DFT results

Calculations on Ga2SbP (#160) with r²SCAN+rVV10 yield a volume per atom of 24.1 A^3/atom.
With r2SCAN, we obtain for CuNaO (#139) a volume per atom of 14.9 A^3/atom. When it is measured, the volume is 15.27 Å³/atom (diffraction).
Calculations on Y3Zr2N4 (C2/m) with r2SCAN yield a volume per atom of 15.3 A^3/atom.
With r2SCAN, we obtain for Mg2GeO4 (Imma) a volume per atom of 10.2 A^3/atom. As measured, Mg2GeO4 (Fd-3m) has a volume of 10.01 Å³/atom (diffraction).
Calculations on Be16Te7SeS8 (I-4) with r²SCANh yield a volume per atom of 17.8 A^3/atom.
Calculations on Zn6Ca2Si3 (#189) with r2SCAN yield a volume per atom of 18.0 A^3/atom.
Calculations on vanadium(III) oxybromide (VOBr) (#59) with r²SCAN+rVV10 yield a volume per atom of 17.9 A^3/atom. Experiment gives it a volume of 17.92 Å³/atom (diffraction).
Calculations on lanthanum copper oxytelluride (LaCuOTe) (#129) with r2SCAN yield a volume per atom of 20.5 A^3/atom.
With r²SCAN+rVV10, we obtain for K2LiGaAs2 (Cmce) a volume per atom of 24.2 A^3/atom. Measurements on it find a volume of 24.63 Å³/atom (diffraction).
With r²SCAN+rVV10, we obtain for LiKTe (#129) a volume per atom of 29.4 A^3/atom. When it is measured, the volume is 30.12 Å³/atom (diffraction).
Calculations on InCdF5 (#15) with r2SCAN yield a volume per atom of 15.7 A^3/atom.
With r2SCAN, we obtain for ReCeCaH6 (#216) a volume per atom of 11.1 A^3/atom.
Calculations on Ni2CaAs2 (#139) with r2SCAN yield a volume per atom of 16.3 A^3/atom.
Calculations on Ag2BeSiTe4 (I-4) with r²SCAN+rVV10 yield a volume per atom of 27.7 A^3/atom.
Calculations on PtZrLa (#62) with r2SCAN yield a volume per atom of 24.8 A^3/atom.
With r2SCAN, we obtain for Sc36In18BN18 (P3m1) (no spin) a volume per atom of 17.0 A^3/atom.
Calculations on PaTlO3 (#221) with r2SCAN yield a volume per atom of 16.8 A^3/atom.
With r2SCAN, we obtain for CePd2Al2 (P4/nmm) a volume per atom of 19.3 A^3/atom. Experiment gives it a volume of 19.09 Å³/atom (293 K, diffraction).
With HSE06, we obtain for InAl3As4 (P-43m) a volume per atom of 24.2 A^3/atom.
Calculations on MgNi15Si8O32 (C2/m) with r²SCAN+U yield a volume per atom of 9.3 A^3/atom.
Calculations on Hf3SiC (#63) with PBEsol yield a volume per atom of 16.1 A^3/atom.
With r²SCAN+rVV10, we obtain for Ba3BiO (Pm-3m) a volume per atom of 31.7 A^3/atom.
Calculations on Ti4MoRe5 (P4/mmm) with r2SCAN yield a volume per atom of 15.0 A^3/atom.
Calculations on Sc2GeO5 (#15) with r2SCAN yield a volume per atom of 12.7 A^3/atom. In experiments on it, the volume is 12.69 Å³/atom (diffraction).
With r2SCAN, we obtain for ReNb3In4Bi8O28 (#1) a volume per atom of 14.4 A^3/atom.
With r2SCAN, we obtain for Zn4Pd5Sr2 (#69) a volume per atom of 19.5 A^3/atom.
Calculations on SnAl4Sb2Te (#121) with HSE06+D3 yield a volume per atom of 28.5 A^3/atom.
Calculations on ilmenite-type lithium niobate (no spin) with r²SCAN+rVV10 yield a volume per atom of 11.0 A^3/atom. In experiments on LiNbO3 (R-3), the volume is 11.26 Å³/atom (diffraction).
Calculations on Sc2CuGa8 (P4/mmm) with r2SCAN yield a volume per atom of 16.7 A^3/atom.
Calculations on Ir8MgCu8Sr15O48 (#1) with r²SCAN+U yield a volume per atom of 12.3 A^3/atom.
Calculations on CaBi7Ti6O24H (#1) (no spin) with r2SCAN yield a volume per atom of 12.6 A^3/atom.
With HSE06, we obtain for CuGeAsTe (I212121) a volume per atom of 24.5 A^3/atom.